Calculated properties

PET-OMat-S (machine-learned potential) run on orthorhombic TaRuNiCu (Pmmm), -0.8% biaxial strain in the (001) plane finished: volume = 13 Å³/atom
SOGGA run on orthorhombic Al2S3 (Imm2) finished: volume = 21 Å³/atom
LAK run on GaAlAsSb (R3m), -2% biaxial strain in the (0001) plane finished: volume = 27 Å³/atom
LDA run on Na2ThSb2 (P-3m1) finished: volume = 30 Å³/atom
r2SCAN run on rhombohedral ordered In0.4Al0.6N (R3m), at 5 GPa finished: volume = 12 Å³/atom
r2SCAN run on monoclinic KTl2InBr4 (P2/m), -1.6% biaxial strain in the (100) plane finished: volume = 36 Å³/atom
r2SCAN run on orthorhombic Zr4AuCu (Cmmm) finished: volume = 20 Å³/atom
N12 run on cubic Sr3FeO (Pm-3m) finished: volume = 26 Å³/atom
PET-OMAD-S (machine-learned potential) run on Ga2Sb4N3As3 (Pmm2) finished: volume = 20 Å³/atom
r2SCAN+D3(BJ)-ATM run on trigonal Hf3S3Se2Te (P3m1), +0.75% biaxial strain in the (0001) plane finished: volume = 25 Å³/atom
MACE-MPA-0 (machine-learned potential) run on Bi2ScAlO6 (R3) finished: volume = 13 Å³/atom
optB88-vdW run on Sr2CN2ClBr (Cm) finished: volume = 22 Å³/atom
SevenNet-0 (machine-learned potential) run on wurtz-stannite Cu2CdSiS4 finished: volume = 20 Å³/atom [measured: volume 19.24 Å³/atom (diffraction)]
HISS run on rhombohedral ordered CaSe0.25Te0.75 (R3m) finished: volume = 42 Å³/atom
r2SCAN run on tetragonal Ta2CoRu5 (I4/mmm) finished: volume = 14 Å³/atom
r2SCAN run on monoclinic Cu2HgSnSTe3 (Cm), at 4.5 GPa finished: volume = 26 Å³/atom